formula & space group & system & experiment & method & remark & result \\
\hline
TiSn2Se6 & R-3 & on the lattice of TiSn2S6 & - & OFR2 & - & DOS within ~0.2 eV of E_F 0.269 states/eV per atom \\
orthorhombic Sc3Pd & Cmcm, orthorhombic & - & - & r²SCAN & - & calculated bandgap 0.00 eV \\
monoclinic Ba3Pd2P4 & C2/m, monoclinic & - & - & GGA-PBEsol & - & lowest zone-center optical phonon frequency (negative if imaginary) 69.41 cm^-1 \\
tetragonal CrFe3 & P4/mmm, tetragonal & - & - & WC & - & cell volume per atom 11.1 Å3/atom \\
triclinic ordered Ta0.5Nb0.5Pt7 & P-1, triclinic & - & - & HSE & - & cell volume per atom 15.3 Å3/atom \\
tetragonal HfPdFeGa & I-4m2, tetragonal & under +3.6% shear between [001] and [110] & - & AM05 & - & DOS within ~0.4 eV of E_F 0.642 states/eV per atom; highest spin moment of any atom 1.365 μB \\
monoclinic La4Al3Cd & C2/m, monoclinic & - & - & GGA-PBEsol & without LO-TO splitting & maximum zone-center phonon frequency (no LO-TO splitting) 296 cm^-1 \\
hexagonal VPtAl & P63/mmc, hexagonal & in the MnPtAl lattice & - & AM05+SOC & - & DOS within ~0.2 eV of E_F 1.185 states/eV per atom; highest spin moment of any atom 0.395 μB; largest orbital moment magnitude on any atom 0.014 μB \\
monoclinic KRb5Cu2Br4 & C2/m, monoclinic & - & - & HSE & - & electron band mass 0.67 m_0 \\
cubic boron nitride & F-43m, cubic & - & volume 5.91 Å³/atom (diffraction) & GFN1-xTB (tight binding) & - & cell volume per atom 5.9 Å3/atom \\
rhombohedral LuNi4Ga2Al & R-3m, rhombohedral & -0.5% isotropic strain within the (10-10) plane & - & HSE & - & DOS within ~0.2 eV of E_F 0.342 states/eV per atom; energy difference ΔE with respect to the unstrained lattice 0.421 meV atom⁻¹; average in-plane stress (σ_xx + σ_yy)/2 (tensile > 0) -0.914 GPa \\
monoclinic Li2GaMnSe4 & P2/m, monoclinic & ferromagnetic (010) planes stacked antiferromagnetically & - & r²SCAN & doubtful: it includes the strain energy of another functional's geometry & ΔE vs. FM start 145.0 meV per Mn atom \\
rhombohedral Mg2PdCu3 & R-3m, rhombohedral & - & - & GGA-PBEsol & - & ΔH_f -0.28 eV per atom \\
CsNpCuS3 & Cmcm & +2% uniaxial strain along [010] & - & GGA-PBEsol & - & maximum distance from S to its first-shell neighbors 2.642 angstrom; mean transverse normal strain -0.297 % \\
rhombohedral tantalum disulfide & R-3m, rhombohedral & under uniaxial strain of -1% in the [11-20] direction & - & HSE06+D3(BJ) & - & DOS within ~0.2 eV of E_F 0.379 states/eV per atom; Fermi-surface average of v_F 6.820 10⁵ m/s \\
rhombohedral BaAl2GeO6 & R-3, rhombohedral & - & - & GGA-PBEsol & - & cell volume per atom 13.1 Å3/atom \\